With DFT (r2SCAN), we obtain for Hf2TiMoSi4 [Pm, monoclinic] (+2% biaxial strain in the (001) plane) a longest distance from Mo to its first shell of neighbours of 2.756 Å and a strain normal to the (001) plane of -1.868 %.
With DFT (PBE), we obtain for Y3Sc2InN6 [P3m1, trigonal] a mean electron mass of 0.30 electron masses.
With DFT-LDA, we obtain for SnPb9Si6 [P3m1, trigonal] (remark: doubtful: it includes the strain energy of another functional's geometry) an energy of formation of 0.4 eV per atom.
Calculations on Sr2MgReS6 [Fm-3m, cubic] (started as I4/mmm) with DFT (PBEsol) yield a density of states within about 0.2 eV of the Fermi level of 0.646 states/eV per atom and an energy relative to the Fm-3m structure of 0.00 meV/atom.
Calculations on Ti3Nb2Ru5 [P2/m] (-0.8% uniaxial strain along [100]) with SCAN yield a calculated band gap of 0.0 eV.
With r²SCAN+D3(BJ), we obtain for CdZnSe2 [P-4m2, tetragonal] (remark: doubtful: it includes the strain energy of another functional's geometry) an energy relative to the Pmc21 structure of 2.94 meV/atom.
With MACE-MPA-0 (machine-learned potential), we obtain for MgCdHgSe3 [P3m1] (-0.8% biaxial strain in the (11-20) plane) a volume of 29 Å³ per atom.
With DFT (PBE), we obtain for FeCr3C4 [Pmmm, orthorhombic] a net moment of 0.7 μB per atom.
Calculations on TiVGe2 [Pmmm, orthorhombic] with DFT (r2SCAN) yield a density of states within about 0.2 eV of the Fermi level of 0.651 states/eV per atom.
With DFT (PBE), we obtain for Ge3Si3N8 [P-6] (-1.5% biaxial strain in the (0001) plane) a mean electron mass of 0.39 electron masses.
Calculations on InNa3O2 [Pmmm, orthorhombic] with MACE-MPA-0 (machine-learned potential) yield a shear modulus (Hill average) of 24.15 GPa, a Young's modulus (Hill average) of 58.98 GPa, a highest zone-centre vibration of the computed cell of 395.1 cm⁻¹, a Poisson's ratio (Hill average) of 0.221, a longitudinal speed of sound in a polycrystal of 4.486 km/s and a transverse speed of sound in a polycrystal of 2.683 km/s.
Calculations on WMo3S8 [P-6m2, hexagonal] with PBE+D3(BJ) yield an energy of formation of -1.0 eV per atom.
With DFT (PBE), we obtain for orthorhombic MgSiN2 [Pna21] (-1% uniaxial strain along [100]) a lattice constant a of 5.256 Å, a lattice constant b of 6.524 Å, a lattice constant c of 5.030 Å, a density of 3.096 g/cm³, a mean distance to the nearest neighbour of 1.833 Å and a shortest distance from Mg to its first shell of neighbours of 2.078 Å. In experiments on MgSiN2 (Pna21), a = 5.282, b = 6.459, c = 4.986 Å (293 K, powder XRD, on the paper's own axes). In experiments on unstrained MgSiN2 (Pna21), the density is 3140 kg/m³ (ceramic, 300 K).
With GLLB-SC, we obtain for Pb2TiHfO6 [P4/mmm, tetragonal] a hole mass (harmonic mean over directions) of 0.585 m_e.
Calculations on Sn6C5Ge [P31m, trigonal] with hybrid DFT (HSE06) yield a calculated smallest direct gap of 0.867 eV.
Calculations on AgBi2S3Br [P21/m, monoclinic] (-1.2% uniaxial strain along [100]) with SevenNet-0 (machine-learned potential) yield an energy relative to the unstrained cell of 0.187 meV/atom and a uniaxial stress, positive in tension of -0.200 GPa.
Calculations on Hf4S7Se [R3m] with DFT (PBE) yield a volume of 24 Å³ per atom.
With DFT (PBEsol), we obtain for ScLuO3 [P3m1, trigonal] (+1.6% biaxial strain in the (0001) plane) a lowest optical phonon at the zone centre (negative if imaginary) of 150.2 cm⁻¹, a mean electronic relative permittivity of 4.788, a long-wavelength refractive index (mean over directions) of 2.188 and a birefringence (extraordinary less ordinary index) of -0.051.
With DFT (PBE), we obtain for In6PNAs4 [Pmm2, orthorhombic] (+1.2% biaxial strain in the (001) plane) an energy relative to the unstrained cell of 1.751 meV/atom and a mean in-plane stress, positive in tension of 0.868 GPa.
With PBE0, we obtain for Mg2TiSiO6 [R3] a calculated smallest direct gap of 5.955 eV.
Calculations on Sr2OCl2 [Cmmm, orthorhombic] (on the lattice of Sr2OBr2) with WC yield a calculated smallest direct gap of 3.821 eV.
With DFT-LDA, we obtain for ZrMoPBr [Pmm2, orthorhombic] (on the lattice of ZrMoPI) a calculated band gap of 0.0 eV.
With GFN1-xTB (tight binding), we obtain for LiMo3S6 [P-3m1, trigonal] (at 4.5 GPa) a volume of 15 Å³ per atom.
Calculations on In3Ga2AlSb6 [P3m1, trigonal] with PET-OMat-S (machine-learned potential) (remark: without LO-TO splitting) yield a top optical phonon of 293 cm⁻¹.
Calculations on PtGeSb2TeSe4 [Cm, monoclinic] with DFT (r2SCAN) yield a volume of 26 Å³ per atom.
Calculations on zinc-blende InSb [F-43m] with DFT (PBE) yield a bulk modulus of 37 GPa. In experiments on it, the bulk modulus is 46 GPa (zincblende).
With DFT (PBEsol), we obtain for TiWCN [P3m1, trigonal] (-3% uniaxial strain along [0001], other dimensions held) a net moment of 0.0 μB per atom.
With PBEsol+D3(BJ), we obtain for InGaAl3As5 [R3m, rhombohedral] (+0.75% biaxial strain in the (0001) plane) a calculated band gap of 0.3 eV.
Calculations on ScGaN2 [P4/mmm, tetragonal] (on the lattice of ScAlN2) with PET-OMAD-S (machine-learned potential) yield an elastic constant C44 of 153.3 GPa.
With rigid-ion Morse (force field), we obtain for rutile tin(IV) oxide (+1.2% shear strain between [100] and [001]) an energy relative to the unstrained cell of 0.675 meV/atom and a shear stress of 1.505 GPa.
Calculations on SnGe3Se2Te2 [Pm, monoclinic] with PBE0@PBE yield a calculated smallest direct gap of 1.412 eV.
With MACE-MPA-0 (machine-learned potential), we obtain for Re2FeCu [Pmm2, orthorhombic] (-1.2% uniaxial strain along [001]) an energy relative to the unstrained cell of 1.396 meV/atom and a uniaxial stress, positive in tension of -2.735 GPa.